Simulation summary

DFT-r2SCAN gives Ba<sub>2</sub>MoWO<sub>6</sub> (space group Fm-3m) a volume of 14 Å³ per atom. MACE-MPA-0 (machine-learned potential) gives BaCuBiS<sub>3</sub> (space group P2<sub>1</sub>/m) (+0.75% uniaxial strain along [010]) a volume of 26 Å³ per atom. DFT-HSE06 predicts that Hf<sub>2</sub>Cu<sub>2</sub>GeSiAs<sub>2</sub> (space group P-4m2) has a volume of 16 Å³ per atom. LDA+SOC gives SiTe<sub>2</sub> (space group Pa-3) a volume of 25 Å³ per atom. DFT-r2SCAN predicts that Ba<sub>2</sub>ScBiO<sub>6</sub> (space group R-3) has a volume of 15 Å³ per atom. DFT-PBEsol gives Sc<sub>2</sub>IrNi<sub>2</sub>Pt (space group P1) a volume of 15 Å³ per atom. DFT-PBEsol gives Nb3Si5C8 (space group P3m1) (at 2 GPa) a volume of 12 Å³ per atom. DFT-HSE06 gives Na<sub>4</sub>MgSi<sub>2</sub>Se<sub>6</sub> (space group C2) a volume of 24 Å³ per atom. HSEsol predicts that Fe<sub>3</sub>Pd (space group Pmmn) has a volume of 13 Å³ per atom. When Fe3Pd (Pm-3m) is measured, the volume is 13.91 Å³/atom (diffraction). HSE06+D3(BJ) predicts that C14H8S6 (space group P21/c) (at 4 GPa) (remark: doubtful: the cell isn't fully relaxed) has a volume of 11 Å³ per atom. Measurements on C14H8S6 (P21/c) at ambient pressure find a volume of 13.42 Å³/atom (298 K, diffraction). r²SCAN+rVV10 predicts that Pb<sub>4</sub>MgSe<sub>2</sub>Te<sub>3</sub> (space group I4mm) has a volume of 31 Å³ per atom. TPSS predicts that Ag<sub>2</sub>NiAu (space group P4/mmm) (at 3 GPa) has a volume of 15 Å³ per atom. PET-OMat-S+D3(BJ) (machine-learned potential) predicts that InGa<sub>3</sub>N<sub>4</sub> (space group R3m) has a volume of 13 Å³ per atom. DFT-PBEsol predicts that Pb<sub>2</sub>Zn<sub>3</sub>Se<sub>3</sub>Te<sub>2</sub> (space group R3m) (at 1 GPa) has a volume of 29 Å³ per atom. DFT (LDA) gives Pt<sub>3</sub>Sn (space group Fm-3m) a volume of 16 Å³ per atom. As measured, Pt3Sn (Pm-3m) has a volume of 16.00 Å³/atom (diffraction). DFT-r2SCAN predicts that CdCr<sub>2</sub>VO<sub>6</sub> (space group R3) has a volume of 10 Å³ per atom.